Simulation summary

formula & symmetry & case & experiment & method & volume [Å³ per atom] \\
\hline
Cr2Mn & Cmcm & +0.8% biaxial strain in the (010) plane & - & CHGNet 0.3.0 (machine-learned potential) & 11.5 \\
trigonal ordered Mg0.5Hg0.5S & P3m1 & - & - & PBEsol & 24.0 \\
tetragonal Sc2AsO2 & I4/mmm & - & - & SevenNet-l3i5 (machine-learned potential) & 14.8 \\
LaAuSb & P63mc & - & LaAuSb (P63/mmc): volume 26.13 Å³/atom (295 K, diffraction) & AM05 & 26.5 \\
rhombohedral CaIrGaMg & R3m & - & - & r2SCAN & 22.2 \\
orthorhombic KTlSeS & Ima2 & - & - & r2SCAN & 28.1 \\
LiScSTe & P3m1 & - & - & LDA+SOC & 22.4 \\
rhombohedral Ga3BP4 & R3m & -2% uniaxial strain along [0001] & - & PBEsol & 17.7 \\
ZnGa2STe2Se & P1 & -1.6% biaxial strain in the (100) plane & - & rev-vdW-DF2 & 26.6 \\
cinnabar-type HgO & - & - & HgO (Imm2): volume 16.13 Å³/atom (diffraction) & r2SCAN+D4 & 16.4 \\
tetragonal HfAg2 & P4/nmm & at 2.5 GPa & - & r2SCAN & 18.5 \\
tetragonal Mg2PtPd & P4/mmm & - & - & HSE12s & 15.6 \\
Ca2Au2PBi & P3m1 & at 4 GPa & - & HSE06 & 22.0 \\
hexagonal MoP & P-6m2 & +1.5% biaxial strain in the (0001) plane & unstrained MoP (P-6m2): volume 14.35 Å³/atom (diffraction) & MS2 & 14.7 \\
trigonal Ta5Mo & P-3m1 & - & - & HSEsol+SOC & 17.2 \\
orthorhombic Ir2RhAl3 & Cmmm & +1% biaxial strain in the (001) plane & - & HSE06 & 13.4 \\
rhombohedral CTe2 & R-3c & - & - & r2SCAN+D3(BJ) & 34.6 \\
tetragonal SrCa3Hg2Ge2 & P-4m2 & - & - & PBEsol & 25.5 \\
chalcopyrite AgAlS2 & I-42d & - & volume 20.80 Å³/atom (diffraction) & PBEsol & 20.7 \\
Cs2SnH6 & P-3m1 & - & - & r2SCAN & 18.3 \\
orthorhombic BaCaNb2B8 & Immm & - & - & r2SCAN+SOC & 11.3 \\
MgZr3Pt2AgAl2 & Amm2 & - & - & HSE06 & 18.4 \\
orthorhombic ordered Ba0.5Sr0.5O2 & Cmmm & +0.5% biaxial strain in the (100) plane & - & BEEF-vdW & 16.3 \\
tetragonal RuPt3 & P4/mmm & - & - & MACE-MPA-0 (machine-learned potential) & 15.2 \\